Computed values

When ScTiTaO6 (space group P-31c) is calculated with HLE17, the hole effective mass m_h* harmonically averaged over directions is 1.389 mₑ.
When SnPd3Te2Se6 (space group P1, triclinic) is calculated with DFT-r2SCAN, the density of states N(E) averaged over approximately E_F ± 0.4 eV is 0.335 states/eV per atom.
We ran EAM (force field) on CoAl2 (space group I4/mmm) (remark: doubtful: it relaxed to a cell whose proportions differ from the given one's by over 8%) and found that its single-crystal elastic constant C11 is 41.93 GPa, its single-crystal elastic constant C12 is 81.02 GPa, its single-crystal elastic constant C13 is 66.77 GPa, its single-crystal elastic constant C33 is 152.9 GPa and its single-crystal elastic constant C44 is 35.65 GPa.
We ran DFT-HSE06 on RbKH2S2O6 (space group P1) (+1.5% uniaxial strain along [001]) and found that its mean atomic volume is 15.1 Å3/atom.
We ran DFT-PBEsol on Pd2PtC2 (palladium platinum carbide) (space group C2, monoclinic) (-4.5% biaxial strain in the (010) plane) and found that its mean atomic volume is 11.9 Å3/atom.
We ran DFT-PBEsol on zirconia (space group P42/nmc, tetragonal) (+1.5% shear strain between [100] and [001]) and found that its E_strained − E_unstrained is 0.246 meV per atom and its shear stress is 0.493 GPa.
We ran HSE06+D3 on C6H2F4O2 (space group P21/c, monoclinic) (at 1 GPa) and found that its maximum first-shell H–neighbour separation r_max is 0.986 Å and its volumetric strain is -6.009 %.
We ran DFT-r2SCAN on IrSbP (space group P21/c, monoclinic) (+1.6% biaxial strain in the (001) plane, other dimensions held) and found that its E_strained − E_unstrained is 12.11 meV per atom and its mean in-plane normal stress in the tension-positive convention is 6.260 GPa.
When iridium diboride (space group Pmmn, orthorhombic) (at 20 GPa) is calculated with optB88-vdW, the density of states N(E) averaged over approximately E_F ± 0.2 eV is 0.258 states/eV per atom.
We ran PBEsol+D3(BJ) on GeCl2F2 (space group Fdd2, orthorhombic) and found that its mean atomic volume is 22.1 Å3/atom.
We ran r²SCAN+rVV10 on SrB2O3F2 (space group P31m, trigonal) and found that its calculated E_g^dir is 8.391 eV.
We ran MACE-MPA-0 (machine-learned potential) on HfV2C2 (space group R-3m) and found that its single-crystal elastic constant C44 is 74.40 GPa, its Poisson's ratio (Hill) is 0.295, its longitudinal sound velocity v_l (polycrystalline) is 6.308 km/s, its aggregate shear-wave velocity V_S is 3.402 km/s and its Debye temperature (elastic) is 499.6 K.
When the La-Fe-Sn compound LaFeSn2 (space group Cmcm, orthorhombic) is calculated with DFT-PBEsol, the heat of formation is -0.41 eV/atom.
When ordered Ba0.5Sr0.25Ca0.25S (space group P2/m, monoclinic) is calculated with DFT-PBEsol, the aggregate shear-wave velocity V_S is 2.766 km/s and the Debye temperature (elastic) is 301.1 K.
When VW3Se8 (vanadium tungsten selenide) (space group Pmm2, orthorhombic) (-1% biaxial strain in the (010) plane) is calculated with HSE06+D3(BJ), the calculated bandgap energy is 0.00 eV.
When the Hf-Rh-Pd-Al compound Hf3Rh2PdAl3 (space group P-62m, hexagonal) is calculated with DFT-r2SCAN, the mean atomic volume is 16.9 Å3/atom.
When Li4Sr4Bi3Sb (lithium strontium bismuth antimonide) (space group I4mm, tetragonal) (-0.75% uniaxial strain along [100]) is calculated with BLYP+D3(BJ) (remark: doubtful), the electron band mass is 0.51 mₑ.
In the lab, LaSO (Cmce) shows a volume of 19.43 Å³/atom (diffraction). When LaSO (space group Cmce, orthorhombic) is calculated with DFT-PBEsol, the mean atomic volume is 18.8 Å3/atom.
When the Sr-Au-Sn compound SrAuSn2 (space group Cmcm, orthorhombic) (+1% uniaxial strain along [100]) is calculated with SevenNet-0 (machine-learned potential), the E_strained − E_unstrained is 0.133 meV per atom and the uniaxial stress σ (positive in tension) is 0.146 GPa.
We ran GAM on nitrogen (space group P-1, triclinic) (+1.5% uniaxial strain along [010]) and found that its electron band mass is 1.35 mₑ.
We ran rSCAN on Au6InO8 (gold indium oxide) (space group Fm-3m, cubic) and found that its density of states N(E) averaged over approximately E_F ± 0.4 eV is 0.414 states/eV per atom.
When Y2PtZnO6 (space group R-3) is calculated with DFT-HSE06, the electron band mass is 1.34 mₑ.
When BiScOS2 (space group P4/nmm, tetragonal) is calculated with vdW-DF-cx, the mean atomic volume is 19.1 Å3/atom.
We ran r²SCAN+rVV10 on PtSi2O4 (space group P21/c, monoclinic) (-2% uniaxial strain along [100]) and found that its maximum first-shell O–neighbour separation r_max is 2.196 Å and its average strain perpendicular to the loading direction is 0.637 %.